Simulation summary

When epsilon-dititanium nitride (+1.5% strain along [110], no Poisson relaxation) is calculated with hybrid DFT (HSE06), the electronic DOS in a window of about ±0.2 eV centered on the Fermi energy is 0.354 states/eV per atom, the E(ε) − E(0) is 3.586 meV/atom and the applied uniaxial stress (σ > 0 for tension) is 6.210 GPa.
We ran MGGAC on tetragonal Nb₄Co₃Ir in I4/mmm (-4.5% strain applied along the [110] axis) and found that its electronic DOS in a window of about ±0.2 eV centered on the Fermi energy is 0.953 states/eV per atom.
When Au4SnSiBi4 in Pm (-0.75% biaxial strain in the (001) plane) is calculated with DFT (r2SCAN), the electronic DOS in a window of about ±0.2 eV centered on the Fermi energy is 0.360 states/eV per atom, the E(ε) − E(0) is 0.607 meV/atom and the average in-plane normal stress (+ tensile, − compressive) is -0.506 GPa.
We ran HISS on T′-La2CuO4 in I4/mmm (-1.5% biaxial strain in the (100) plane) and found that its electronic DOS in a window of about ±0.2 eV centered on the Fermi energy is 0.082 states/eV per atom, its E(ε) − E(0) is 4.608 meV/atom and its average in-plane normal stress (+ tensile, − compressive) is -3.506 GPa.
We ran DFT-PBEsol on hexagonal WCu in P6₃/mmc and found that its electronic DOS in a window of about ±0.2 eV centered on the Fermi energy is 1.057 states/eV per atom, its mean Fermi velocity ⟨vF⟩ is 2.979 10⁵ m/s, its Drude plasma energy ħω_p averaged over directions is 4.651 eV, its free-carrier plasma energy in the ab plane is 4.502 eV, its free-carrier plasma energy in the c direction is 4.936 eV and its direction-averaged resistivity scaling figure of merit (ρ0λ) is 8.134 10⁻¹⁶ Ω m².
When hexagonal VRuGe in P6̄m2 (in the unit cell of NbRuGe) is calculated with HSE12s, the electronic DOS in a window of about ±0.2 eV centered on the Fermi energy is 0.557 states/eV per atom and the mean Fermi velocity ⟨vF⟩ is 5.029 10⁵ m/s.
We ran DFT (LDA) on cubic CaLaPdZn in F4̄3m and found that its electronic DOS in a window of about ±0.2 eV centered on the Fermi energy is 0.659 states/eV per atom and its mean Fermi velocity ⟨vF⟩ is 4.728 10⁵ m/s.
We ran DFT (LDA) on rhombohedral Ta₂BeNb₃ in R3̄m and found that its electronic DOS in a window of about ±0.2 eV centered on the Fermi energy is 0.952 states/eV per atom.
We ran DFT-PBEsol on AgY2 in P4/mmm and found that its electronic DOS in a window of about ±0.2 eV centered on the Fermi energy is 0.992 states/eV per atom, its shear modulus (VRH average) is 29.39 GPa, its Young's modulus (Voigt–Reuss–Hill average) is 75.39 GPa, its C11 is 92.68 GPa, its C12 is 40.58 GPa and its C13 is 43.03 GPa.
In experiments on unstrained NbCo2Al (Fm-3m), the ordered moment is 0.67 μB (for Co). When Heusler NbCo₂Al ((001) in-plane biaxial strain of +1.6%) is calculated with BEEF-vdW, the electronic DOS in a window of about ±0.2 eV centered on the Fermi energy is 0.272 states/eV per atom, the mean Fermi velocity ⟨vF⟩ is 3.523 10⁵ m/s, the spin polarization P close to the Fermi level is 94.78 %, the highest spin magnetic moment among all atomic sites is 1.053 Bohr magnetons, the E(ε) − E(0) is 5.635 meV/atom and the average in-plane normal stress (+ tensile, − compressive) is 4.426 GPa.
We ran r²SCAN+SOC on orthorhombic Ta₅Ru in Cmmm and found that its electronic DOS in a window of about ±0.2 eV centered on the Fermi energy is 0.786 states/eV per atom.
When tetragonal Ni₂AuCd in P4/mmm (-0.5% strain applied along the [100] axis) is calculated with BEEF-vdW, the electronic DOS in a window of about ±0.2 eV centered on the Fermi energy is 1.009 states/eV per atom, the mean Fermi velocity ⟨vF⟩ is 2.735 10⁵ m/s, the E(ε) − E(0) is 0.171 meV/atom and the applied uniaxial stress (σ > 0 for tension) is -0.244 GPa.
When chalcopyrite CuTlTe₂ ((001) in-plane biaxial strain of -1.5%) is calculated with DFT-PBEsol, the electronic DOS in a window of about ±0.2 eV centered on the Fermi energy is 0.117 states/eV per atom, the E(ε) − E(0) is 2.210 meV/atom and the average in-plane normal stress (+ tensile, − compressive) is -0.795 GPa.
We ran optB88-vdW on tetragonal Cu₃InAl₂ in P4/mmm (remark: doubtful: it relaxed to a cell whose proportions differ from the given one's by over 8%) and found that its electronic DOS in a window of about ±0.2 eV centered on the Fermi energy is 0.325 states/eV per atom.
When tetragonal Na₄Zn in I4/mmm is calculated with MS-PBEl (remark: doubtful), the electronic DOS in a window of about ±0.2 eV centered on the Fermi energy is 0.455 states/eV per atom.
We ran DFT-PBEsol on orthorhombic NbV₃Ni₂ in Fmm2 (in the unit cell of Ta₃NbNi₂) and found that its electronic DOS in a window of about ±0.2 eV centered on the Fermi energy is 1.345 states/eV per atom.
We ran rMS-RPBEl on TaAuNi2 in I4/mmm and found that its electronic DOS in a window of about ±0.2 eV centered on the Fermi energy is 0.985 states/eV per atom and its mean Fermi velocity ⟨vF⟩ is 1.876 10⁵ m/s.
We ran DFT-PBEsol on trigonal Mo₃Cu₂Al₃ in P3m1 and found that its electronic DOS in a window of about ±0.2 eV centered on the Fermi energy is 0.637 states/eV per atom, its shear modulus (VRH average) is 55.44 GPa, its Young's modulus (Voigt–Reuss–Hill average) is 148.2 GPa, its C11 is 236.4 GPa, its C12 is 157.1 GPa and its C13 is 69.97 GPa.
When Heusler FeCo2In in Fm-3m is calculated with r²SCAN+rVV10, the electronic DOS in a window of about ±0.2 eV centered on the Fermi energy is 0.645 states/eV per atom, the mean Fermi velocity ⟨vF⟩ is 3.722 10⁵ m/s, the spin polarization P close to the Fermi level is -47.96 % and the highest spin magnetic moment among all atomic sites is 3.058 Bohr magnetons.
We ran DFT (LDA) on cubic Y₂ZnIn in Fm3̄m ((110) in-plane biaxial strain of +1%) and found that its electronic DOS in a window of about ±0.2 eV centered on the Fermi energy is 0.774 states/eV per atom and its mean Fermi velocity ⟨vF⟩ is 3.087 10⁵ m/s.
When trigonal NbSTe in P3m1 (in the unit cell of VSTe) is calculated with DFT (LDA), the electronic DOS in a window of about ±0.2 eV centered on the Fermi energy is 0.877 states/eV per atom.
When cubic TiAl₃ (titanium trialuminide) in Pm3̄m (in the unit cell of TiRu₃) is calculated with hybrid DFT (HSE06), the electronic DOS in a window of about ±0.2 eV centered on the Fermi energy is 0.437 states/eV per atom and the mean Fermi velocity ⟨vF⟩ is 6.181 10⁵ m/s.
We ran DFT (r2SCAN) on CuAl2-type Ta₂Ni in I4/mcm ((001) in-plane biaxial strain of +3%) and found that its electronic DOS in a window of about ±0.2 eV centered on the Fermi energy is 0.865 states/eV per atom, its E(ε) − E(0) is 36.83 meV/atom and its average in-plane normal stress (+ tensile, − compressive) is 12.01 GPa.
When C15 MgZn₂ is calculated with optB86b-vdW, the electronic DOS in a window of about ±0.2 eV centered on the Fermi energy is 0.241 states/eV per atom.
We ran r²SCAN+rVV10 on cubic ScNi₄Cu in F4̄3m (at a pressure of 4 GPa) and found that its electronic DOS in a window of about ±0.2 eV centered on the Fermi energy is 0.971 states/eV per atom.
When trigonal Y₃PSe₂ in P3̄m1 (in the unit cell of Y₃PS₂) is calculated with DFT (r2SCAN), the electronic DOS in a window of about ±0.2 eV centered on the Fermi energy is 0.361 states/eV per atom, the Drude plasma energy ħω_p averaged over directions is 5.781 eV, the free-carrier plasma energy in the ab plane is 5.762 eV, the free-carrier plasma energy in the c direction is 5.819 eV, the direction-averaged resistivity scaling figure of merit (ρ0λ) is 13.38 10⁻¹⁶ Ω m² and the in-plane ρ0 × λ (⊥ c) is 13.58 10⁻¹⁶ Ω m².
We ran DFT (LDA) on orthorhombic Ga₃Al₅ in Cmmm and found that its electronic DOS in a window of about ±0.2 eV centered on the Fermi energy is 0.401 states/eV per atom.
When orthorhombic Ir₂RhAl₃ in Cmmm (+2% (001) biaxial strain, out-of-plane dimension fixed) is calculated with hybrid DFT (HSE06), the electronic DOS in a window of about ±0.2 eV centered on the Fermi energy is 0.194 states/eV per atom, the E(ε) − E(0) is 17.91 meV/atom and the average in-plane normal stress (+ tensile, − compressive) is 10.30 GPa.
When unstrained MnAl (τ, P4/mmm) is measured, the ordered moment is 1.94 μB (for Mn). When cubic MnAl (manganese aluminum) in Pm3̄m ((111) in-plane biaxial strain of -1%) is calculated with DFT-PBEsol, the electronic DOS in a window of about ±0.2 eV centered on the Fermi energy is 1.055 states/eV per atom, the mean Fermi velocity ⟨vF⟩ is 2.622 10⁵ m/s, the spin polarization P close to the Fermi level is -83.71 %, the highest spin magnetic moment among all atomic sites is 1.825 Bohr magnetons and the average in-plane normal stress (+ tensile, − compressive) is -3.683 GPa.
When Ni2Ag2SnSb in P4mm is calculated with hybrid DFT (HSE06) (remark: doubtful), the electronic DOS in a window of about ±0.2 eV centered on the Fermi energy is 0.375 states/eV per atom.
When trigonal TaPt₂S₃Se₃ in P3m1 (-2.4% strain along [11̄00], no Poisson relaxation) is calculated with HSE12s, the electronic DOS in a window of about ±0.2 eV centered on the Fermi energy is 0.191 states/eV per atom.
We ran DFT-PBEsol on rhombohedral LuNiCuZn in R3m and found that its electronic DOS in a window of about ±0.2 eV centered on the Fermi energy is 0.517 states/eV per atom, its mean Fermi velocity ⟨vF⟩ is 5.706 10⁵ m/s, its shear modulus (VRH average) is 40.37 GPa, its Young's modulus (Voigt–Reuss–Hill average) is 106.1 GPa, its C11 is 192.0 GPa and its C12 is 90.71 GPa.